We ran DFT-r2SCAN on monoclinic Li$_2$ZnIn$_2$Se$_4$S (Cm) and found that its calculated direct gap E$_g$,dir is 1.940 eV.
When tetragonal BeHgGeSe$_4$ (I-4) is calculated with DFT-HSE06, the calculated direct gap E$_g$,dir is 1.734 eV.
We ran MGGAC on tetragonal ordered AlAs$_{0.8}$Sb$_{0.2}$ (I-4) (+0.8% uniaxial strain along [001]) and found that its calculated direct gap E$_g$,dir is 2.520 eV.
When Be3MgSeTe3 (R3m) (-2.4% uniaxial strain along [0001], other dimensions held) is calculated with DFT-HSE06, the calculated direct gap E$_g$,dir is 2.547 eV, the strain energy is 5.595 meV/atom and the applied uniaxial stress (σ > 0 for tension) is -3.238 GPa.
When tetragonal zinc germanate (I-42d) is calculated with SOGGA11, the calculated direct gap E$_g$,dir is 2.663 eV. Measurements on Zn2GeO4 (R-3) find a band gap of 4.68 eV.
We ran HISS on monoclinic ScBr$_2$I (C2/m) (on the lattice of TlBr2I) and found that its calculated direct gap E$_g$,dir is 0.869 eV.
When orthorhombic Al$_3$P$_2$As (Imm2) (at 3 GPa) is calculated with DFT-HSE06, the calculated direct gap E$_g$,dir is 2.231 eV.
When trigonal ordered Ga$_{0.25}$Al$_{0.75}$N (P3m1) (+1.2% uniaxial strain along [0001]) is calculated with TASK, the calculated direct gap E$_g$,dir is 4.614 eV. Experiment gives Ga0.25Al0.75N (alloy, wurtzite, P63mc) a band gap of 5.25 eV (film, 300 K, deep-UV photoluminescence).
When cinnabar-type cadmium telluride (+1% uniaxial strain along [1-100]) is calculated with DD-RSH-CAM, the calculated direct gap E$_g$,dir is 0.987 eV. Experiment gives unstrained CdTe (zinc blende, F-43m) a band gap of 1.5 eV.
When rhombohedral bismuth oxide fluoride (R-3m) (on the lattice of ErOF) is calculated with r2SCAN0, the calculated direct gap E$_g$,dir is 5.426 eV. In experiments on unstrained BiOF (P4/nmm), the band gap is 3.93 eV (powder, diffuse reflectance).
When orthorhombic strontium hafnate (Cmcm) (-1.5% biaxial strain in the (010) plane) is calculated with optPBE-vdW, the calculated direct gap E$_g$,dir is 4.202 eV. In experiments on SrHfO3 (Pnma), the band gap is 6.1 eV (film, spectroscopic ellipsometry).
When Sr2PbS4 (P21/m) is calculated with DFT-PBEsol, the calculated direct gap E$_g$,dir is 0.953 eV.
When rhombohedral CuAl$_4$InO$_8$ (R3m) (on the lattice of CuAl4GaO8) is calculated with DFT-HSE06, the calculated direct gap E$_g$,dir is 2.376 eV.
We ran DFT-PBEsol on rhombohedral InAl$_3$As$_2$Sb$_2$ (R3m) (at 1.5 GPa) and found that its calculated direct gap E$_g$,dir is 0.479 eV.
We ran DFT-PBEsol on trigonal ZrTi$_2$Pt$_3$Si$_3$ (P3m1) and found that its calculated direct gap E$_g$,dir is 1.372 eV.
When trigonal In$_2$Al$_4$P$_3$As$_3$ (P3m1) (-2% biaxial strain in the (0001) plane) is calculated with vdW-DF3-opt1, the calculated direct gap E$_g$,dir is 0.803 eV.
We ran QSGW on zincblende cadmium(II) sulfide (F-43m) (-0.75% uniaxial strain along [111]) and found that its calculated direct gap E$_g$,dir is 2.619 eV. Measurements on unstrained CdS (sphalerite, F-43m) find a band gap of 2.42 eV (298 K).
We ran DFT-HSE06 on rhombohedral Na$_4$HgSb$_2$ (R-3m) and found that its calculated direct gap E$_g$,dir is 1.436 eV.
When orthorhombic CsTlInNbTe$_4$ (I222) is calculated with PBE0, the calculated direct gap E$_g$,dir is 2.493 eV.
When Ba2CaWO6 (C2/m) (+2% uniaxial strain along [001]) is calculated with DD-r2SCANH, the calculated direct gap E$_g$,dir is 5.285 eV. Measurements on unstrained Ba2CaWO6 (I4/m) find a band gap of 3.6 eV (powder, diffuse reflectance).
When rhombohedral Hg$_2$Zn$_3$Se$_2$Te$_3$ (R3m) is calculated with DFT-HSE06, the calculated direct gap E$_g$,dir is 0.290 eV.
When YSbO3 (R3m) (at 1.5 GPa) is calculated with r2SCAN0, the calculated direct gap E$_g$,dir is 5.788 eV.
When orthorhombic BaSeBr (Immm) is calculated with DFT-r2SCAN, the calculated direct gap E$_g$,dir is 2.132 eV.
We ran DFT-HSE06 on orthorhombic Sc$_2$Se$_2$Te (Immm) and found that its calculated direct gap E$_g$,dir is 2.117 eV.
We ran DD-r2SCANH on wurtzite ZnO (P63mc) (+0.8% biaxial strain in the (10-10) plane) and found that its calculated direct gap E$_g$,dir is 2.687 eV. In the lab, unstrained ZnO (P63mc) shows a band gap of 3.3 eV (298 K).
We ran DFT-r2SCAN on tetragonal ZnGa$_2$SiAs$_4$ (I-42m) (+2% biaxial strain in the (100) plane) and found that its calculated direct gap E$_g$,dir is 1.016 eV.
We ran DFT-r2SCAN on monoclinic Mg$_2$Cd$_2$STe$_3$ (Cm) (at 1.5 GPa) and found that its calculated direct gap E$_g$,dir is 1.825 eV.
When RbCaH2F (P4/mmm) (-0.8% uniaxial strain along [100]) is calculated with DFT-PBEsol, the calculated direct gap E$_g$,dir is 2.811 eV.
When trigonal LuInW$_2$O$_8$ (P-3m1) (on the lattice of ScInW2O8) is calculated with DFT-HSE06, the calculated direct gap E$_g$,dir is 5.056 eV.
When GaAlN2 (P3m1) is calculated with PBE0@PBE, the calculated direct gap E$_g$,dir is 4.893 eV.
We ran r2SCAN+D3(BJ) on rhombohedral Te$_2$As$_2$Se (R-3m) and found that its calculated direct gap E$_g$,dir is 0.652 eV.
When rhombohedral Ga$_5$P$_2$As$_2$Sb (R3m) (+1% biaxial strain in the (10-10) plane) is calculated with DFT-HSE06, the calculated direct gap E$_g$,dir is 0.351 eV, the strain energy is 2.280 meV/atom and the mean biaxial stress (tension positive) is 1.607 GPa.